First-principles data

Within PET-OMAD-S (machine-learned potential), In4AlAsSb4 (No. 99) (remark: without LO-TO splitting) is found to have a top zone-centre optical mode of 168 cm-1.
zinc-blende InSb (under 8 GPa) was studied in DFT (PBE) (remark: without LO-TO splitting), where its top zone-centre optical mode equals 201 cm-1. As measured, InSb (F-43m) at ambient pressure has a highest zone-centre phonon of 179.5 cm⁻¹ (300 K, THz-TDS and far-FTIR reflectivity).
Hf2S3Se (P3m1) was studied in rVV10 (remark: without LO-TO splitting), where its top zone-centre optical mode equals 314 cm-1.
TiS2 (No. 137) (under 8 GPa) was studied in GFN1-xTB (tight binding) (remark: without LO-TO splitting), where its top zone-centre optical mode equals 384 cm-1.
Ag2TaNbS6 (Pmc21) was studied in MACE-MPA-0 (machine-learned potential) (remark: without LO-TO splitting), where its top zone-centre optical mode equals 423 cm-1.
alpha-MoSi2 was studied in MACE-MPA-0 (machine-learned potential) (remark: without LO-TO splitting), where its top zone-centre optical mode equals 387 cm-1. In the lab, MoSi2 (I4/mmm) shows a highest zone-centre phonon of 440 cm⁻¹ (Raman scattering).
Within r2SCAN meta-GGA, TaSi (No. 194) (under 4.5 GPa) (remark: without LO-TO splitting) is found to have a top zone-centre optical mode of 482 cm-1.
WO3 (Pm-3m) (on the lattice of ReO3) was studied in PET-MAD-S 1.6 (machine-learned potential) (remark: without LO-TO splitting), where its top zone-centre optical mode equals 618 cm-1.